Q: What does HSE12s give for Ag3Al (R-3m) (remark: doubtful)?
A: The electronic density of states near the Fermi level (within about 0.2 eV) is 0.252 states/eV per atom and the mean carrier speed at the Fermi energy is 10.08 10⁵ m/s.

Task: estimate the r²SCAN result for BaMg2Cu2 (I4/mmm).
Answer: ΔEf -0.01 eV/atom

Task: estimate the GGA-PBEsol result for wurtzite ZnSe (P63mc) (-4.5% biaxial strain in the (10-10) plane, other dimensions held).
Answer: calculated E_gap 1.61 eV
Measurements on unstrained ZnSe (wurtzite, P63mc) find a band gap of 2.8 eV (0 K, direct).

Q: What does PBEsol+DMFT give for Y2Pd4SnSi3 (Amm2) (on the lattice of Y2Mn4SnSi3)?
A: The calculated E_gap is 0.00 eV.

Q: What does GGA-PBEsol give for Ba3SrAu2O4Cl2 (Cm) (remark: without LO-TO splitting)?
A: The highest optical phonon frequency at Γ is 592 cm-1.

Q: What does HSE give for NaCl-type GaN (+3% (110) biaxial strain)?
A: The ρ is 7.112 g/cc, the average nearest-neighbor distance ⟨dNN⟩ is 2.124 Å, the shortest N nearest-neighbour distance is 2.124 Å, the distance from N to its farthest first-shell neighbor is 2.168 Å and the relative change in the (110) interplanar spacing is -1.146 %.
When unstrained GaN (hexagonal, P63mc) is measured, the density is 6.1 g/cm³ (293 K).

Q: What does DFT-LDA give for NiAs-type TiS (-2.4% (10-10) biaxial strain) (remark: doubtful: the average over energy may be far from the value at the Fermi level itself, and can even change the other way)?
A: The electronic density of states near the Fermi level (within about 0.2 eV) is 0.547 states/eV per atom.

Task: estimate the r²SCAN result for LaSn (Cmcm).
Answer: ΔEf -0.92 eV/atom

Q: What does LC-ωPBE give for BaCaOS (P6_3mc) (remark: without LO-TO splitting)?
A: The highest optical phonon frequency at Γ is 561 cm-1.

Q: What does HSE06+D3 give for SnCl3Br (Pmn2_1)?
A: The minimum optical phonon frequency ω_min at the Γ point (imaginary modes negative) is 22.30 cm-1.

Task: estimate the r²SCAN result for Co2HfSi2 (I4/mmm) (-1% (110) biaxial strain).
Answer: cell volume per atom 12.9 Å3/atom

Q: What does EAM (force field) give for Ti4Co3Cu (Pmmm) (sheared by +4.5% between the [100] and [010] axes)?
A: The minimum optical phonon frequency ω_min at the Γ point (imaginary modes negative) is 19.33 cm-1.

Task: estimate the optPBE-vdW result for cubic CaSiO3 perovskite (+3% (110) biaxial strain).
Answer: cell volume per atom 9.9 Å3/atom
Measurements on unstrained CaSiO3 (P-1) find a volume of 13.36 Å³/atom (diffraction).

Q: What does r2SCAN+D3(BJ) give for BaTiF6 (R-3m) (+2.4% uniaxial deformation along [11-20]) (remark: without LO-TO splitting)?
A: The highest optical phonon frequency at Γ is 618 cm-1.

Q: What does GGA-PBEsol give for Mn2CoAl3 (P4/mmm)?
A: The speed of sound (shear waves, polycrystal) is 4.131 km/s and the θD from elastic constants is 591.6 K.

Q: What does PET-OMat-S (machine-learned potential) give for In4BP2As3 (R3m)?
A: The incompressibility is 58 GPa.